Calculated properties

Q: What does r²SCANh give for trigonal Zn3CdO4 (space group P3m1)?
A: The calculated band gap is 1.41 eV.
In the lab, Zn3CdO4 (alloy, P63mc) shows a band gap of 2.46 eV (film, near-band-edge luminescence).